{"compound": "ordered Sn0.5Ge0.5S", "space_group": "No. 26", "system": "sheet, number of layers: 1", "method": "PBE0@PBE", "calculated smallest direct gap [eV]": 3.016}
{"compound": "β-indium monoselenide", "system": "sheet, 3-layer-thick film", "method": "HSE", "calculated smallest direct gap [eV]": 1.632, "experiment": "InSe (P63/mmc): band gap 1.34 eV (as the energy of the lowest free exciton, at 17 K, by optical absorption, on a single crystal)"}
{"compound": "CaFCl(11-20) slab", "space_group": "No. 194", "system": "5.9 Å thick", "method": "revPBE", "calculated smallest direct gap [eV]": 4.932}
{"compound": "9R-zinc sulfide(11-20) slab", "system": "3.8 Å thick", "method": "HSE", "calculated smallest direct gap [eV]": 4.167, "experiment": "bulk ZnS (zinc blende, F-43m): band gap 3.7 eV"}
{"compound": "BiInSe3", "space_group": "No. 11", "system": "sheet, 2-layer-thick film", "method": "PBE0@PBE", "calculated smallest direct gap [eV]": 1.521}
{"compound": "SnPtS4", "space_group": "P2/m", "system": "sheet, 3 layers", "method": "DFT-LDA", "calculated smallest direct gap [eV]": 1.224}
{"compound": "Pb2CdS2Se(10-10) slab", "space_group": "No. 164", "system": "7.1 Å thick", "method": "PW91", "calculated smallest direct gap [eV]": 1.187}
{"compound": "GeSe2O6", "space_group": "P21/c", "system": "(010) surface, 7.0 Å film", "method": "HSE06@PBE", "calculated smallest direct gap [eV]": 5.018, "experiment": "bulk GeSe2O6 (P21/c): band gap 5.27 eV (powder, optical diffuse reflectance)"}